Simulation summary

Crystal; Symmetry; Theory; Volume [Å3/atom]; experiment
GaAlPSb; P2/m; PET-OMat-S+D3(BJ) (machine-learned potential); 24.8; -
Li2SiZn; P63/mmc, No. 194; PET-MAD-S 1.6 (machine-learned potential); 15.8; Li2SiZn (P-3m1): volume = 16.06 Å³/atom (diffraction)